Simulation summary

tetragonal La2FeReN5 (space group No. 124)
functional: r2SCAN meta-GGA
largest atomic moment: 2.12 μB
magnetisation: 0.22 T
size of the spin polarisation at Fermi level: 52 %
lead of parallel spins over the best other order: 57 meV per magnetic atom

theta-Al2O3 (space group C2/m)
functional: r2SCAN0
calculated least direct gap: 8.37 eV
density: 3.69 g/cm³
energy above competing phases: 26 meV/atom
experiment: density = 3.69 g/cm³ (θ); Al2O3 (R-3c): band gap = 8.8 eV

Ta3Nb3Au2 (space group R32), (10-11) surface
functional: r2SCAN meta-GGA
surface energy: 2.41 J/m²

monoclinic NaYZrS4 (space group No. 10)
functional: the RPA on the volume (on PBEsol's orbitals)
volume by the RPA: 23.58 Å³ per atom

orthorhombic CaCuMn2O6 (space group No. 65)
functional: r2SCAN+U
volume: 10.3 Å³ per atom

orthorhombic LaCdFe2O6 (space group No. 26)
functional: r2SCAN+U
remark: the magnetic order is undecided
net magnetic moment: 0.00 μB per atom

tetragonal lithium cyanide (space group No. 107)
functional: r2SCAN meta-GGA
volume: 13.1 Å³ per atom
experiment: LiCN (Pnma): volume = 17.69 Å³/atom (diffraction)

monoclinic Rb2NaAu3Bi2 (space group No. 11)
functional: r2SCAN+rVV10
bulk modulus: 22 GPa

orthorhombic gallium sesquioxide (space group No. 60)
functional: HSE06 hybrid DFT
calculated least direct gap: 4.46 eV
experiment: Ga2O3 (β, C2/m): smallest direct gap = 4.9 eV (ARPES)

Lu10O11(SeO3)4 (space group C2/c)
functional: HSE06 hybrid DFT
net magnetic moment: 0.00 μB per atom

MgAl2H8 (space group P1), no spin
functional: vdW-DF-cx
formation energy: -0.02 eV per atom
experiment: MgAl2H8 (P-3m1): formation enthalpy = -70.6 kJ/mol (powder, 298.15 K, calorimetry)

monoclinic BaAg2PbS3 (space group No. 11)
functional: HSE06 hybrid DFT
net magnetic moment: 0.00 μB per atom

orthorhombic GdSb2 (space group No. 64)
functional: r2SCAN+rVV10
largest atomic moment: 7.09 μB
magnetisation: 0.00 T
size of the spin polarisation at Fermi level: 0.0 %
lead of parallel spins over the best other order: -11 meV per magnetic atom

monoclinic RbSi2As2 (space group No. 12)
functional: r2SCAN meta-GGA
formation energy: -0.36 eV per atom

orthorhombic calcium metaplumbate
functional: r2SCAN meta-GGA
volume: 13.7 Å³ per atom

cubic TaZn3 (space group No. 221), compare: unasked
functional: RPBE
band gap in RPBE: 0.00 eV

Cu3Mn3Ta2O12 (space group Cm)
functional: r2SCAN meta-GGA
density: 7.22 g/cm³
energy above competing phases: 106 meV/atom
cohesive energy: 5.53 eV/atom
states at Fermi level: 0.17 per eV per atom

orthorhombic KLiCrO4 (space group No. 23)
functional: r2SCAN meta-GGA
net magnetic moment: 0.00 μB per atom

WF3 (space group Pm-3m)
functional: HSE06+D3
calculated band gap: 3.34 eV

orthorhombic copper monoiodide (space group No. 25)
functional: HSE06 hybrid DFT
calculated band gap: 1.09 eV
experiment: CuI (zincblende, F-43m): band gap = 3.1 eV

triclinic LiLu5Se8 (space group No. 2)
functional: r2SCAN+rVV10
density: 7.12 g/cm³
cohesive energy: 5.31 eV/atom

hexagonal LiLaAsH (space group No. 187)
functional: DFT (PBE)
density: 5.47 g/cm³
energy above competing phases: -63 meV/atom
cohesive energy: 3.82 eV/atom

Cs2LiVO4 (space group F-43m)
functional: DFT (PBE)
net magnetic moment: 0.00 μB per atom

NaCl-type barium polonide
functional: r2SCAN meta-GGA
density: 6.16 g/cm³
energy above competing phases: -281 meV/atom
cohesive energy: 3.99 eV/atom
experiment: density = 6.3 g/cm³ (halite type)